Simulation summary

Task: estimate the r²SCAN result for Cu$_{4}$Ni$_{5}$O$_{9}$ [C2/m].
Answer: max. atomic moment 1.55 Bohr magnetons and saturation magnetisation μ_0M_s 0.00 T

Q: What does r²SCAN give for NaSrFe2O6 [Fm-3m]?
A: The max. atomic moment is 2.94 Bohr magnetons, the saturation magnetisation μ_0M_s is 0.86 T, the absolute value of the spin polarization at E$_{F}$ is 47 % and the energy advantage of parallel spin alignment over the best alternative arrangement is 64.5 meV per magnetic atom.

Q: What does r²SCAN+U give for Ca2CrOsO6 [P21/m]?
A: The max. atomic moment is 2.30 Bohr magnetons, the saturation magnetisation μ_0M_s is 0.00 T and the energy advantage of parallel spin alignment over the best alternative arrangement is -141 meV per magnetic atom.

Q: What does GGA-PBE give for CeGa$_{2}$ [Imma]?
A: The max. atomic moment is 0.78 Bohr magnetons, the saturation magnetisation μ_0M_s is 0.17 T, the absolute value of the spin polarization at E$_{F}$ is 71 % and the energy advantage of parallel spin alignment over the best alternative arrangement is 5 meV per magnetic atom.
Experiment gives CeGa2 (P6/mmm) a saturation moment per atom of 0.4667 μB.

Task: estimate the r²SCAN result for Fe$_{2}$Ni$_{2}$SiP [P2$_{1}$/m].
Answer: max. atomic moment 1.92 Bohr magnetons, saturation magnetisation μ_0M_s 0.00 T, absolute value of the spin polarization at E$_{F}$ 3 % and energy advantage of parallel spin alignment over the best alternative arrangement -26 meV per magnetic atom

Task: estimate the r²SCAN result for Ti$_{4}$MoAl$_{5}$ [P4/m].
Answer: max. atomic moment 0.23 Bohr magnetons, saturation magnetisation μ_0M_s 0.03 T, absolute value of the spin polarization at E$_{F}$ 5 % and energy advantage of parallel spin alignment over the best alternative arrangement 0.0 meV per magnetic atom

Task: estimate the GGA-PBE result for Pu$_{3}$Ru$_{2}$Ag [P4/mmm].
Answer: max. atomic moment 5.42 Bohr magnetons, saturation magnetisation μ_0M_s 0.81 T, absolute value of the spin polarization at E$_{F}$ 60 % and energy advantage of parallel spin alignment over the best alternative arrangement -2 meV per magnetic atom

Q: What does r²SCAN give for Cs$_{2}$Cu$_{4}$ClF$_{11}$ [P2$_{1}$]?
A: The max. atomic moment is 1.00 Bohr magnetons and the saturation magnetisation μ_0M_s is 0.00 T.

Task: estimate the r²SCAN+U result for VO [Pbcm].
Answer: max. atomic moment 2.11 Bohr magnetons, saturation magnetisation μ_0M_s 0.00 T and energy advantage of parallel spin alignment over the best alternative arrangement -508 meV per magnetic atom

Task: estimate the r²SCAN result for GdMgPd [P-62m].
Answer: max. atomic moment 7.19 Bohr magnetons, saturation magnetisation μ_0M_s 1.35 T and absolute value of the spin polarization at E$_{F}$ 19 %

Q: What does r²SCAN give for Mn2O3 [R-3]?
A: The max. atomic moment is 3.91 Bohr magnetons, the saturation magnetisation μ_0M_s is 0.00 T and the energy advantage of parallel spin alignment over the best alternative arrangement is -80 meV per magnetic atom.
In the lab, Mn2O3 (Pbca) shows an ordered moment of 3.5 μB (for Mn, 2 K, neutron powder diffraction).

Task: estimate the r²SCAN+U result for Rb$_{3}$Mn$_{2}$Sb$_{2}$F$_{13}$ [C2/m].
Answer: max. atomic moment 4.23 Bohr magnetons, saturation magnetisation μ_0M_s 0.00 T and energy advantage of parallel spin alignment over the best alternative arrangement -19 meV per magnetic atom

Q: What does r²SCAN+U give for Sr$_{2}$CrWO$_{6}$ [I4/mmm]?
A: The max. atomic moment is 2.32 Bohr magnetons, the saturation magnetisation μ_0M_s is 0.00 T and the energy advantage of parallel spin alignment over the best alternative arrangement is -94 meV per magnetic atom.

Task: estimate the r²SCAN result for LaVO3 [Imma].
Answer: max. atomic moment 1.44 Bohr magnetons, saturation magnetisation μ_0M_s 0.00 T and energy advantage of parallel spin alignment over the best alternative arrangement -38 meV per magnetic atom
As measured, LaVO3 (distorted perovskite) has an ordered moment of 1.3 μB (for V, 4.2 K, neutron diffraction).

Task: estimate the r²SCAN result for BaCuO2 [I4/mmm].
Answer: max. atomic moment 0.61 Bohr magnetons, saturation magnetisation μ_0M_s 0.00 T, absolute value of the spin polarization at E$_{F}$ 0.0 % and energy advantage of parallel spin alignment over the best alternative arrangement -34 meV per magnetic atom

Task: estimate the r²SCAN+U result for Ni$_{8}$O$_{9}$ [I4/mmm] (remark: the magnetic order is undecided).
Answer: max. atomic moment 1.67 Bohr magnetons, saturation magnetisation μ_0M_s 0.17 T, absolute value of the spin polarization at E$_{F}$ 50 % and energy advantage of parallel spin alignment over the best alternative arrangement -20 meV per magnetic atom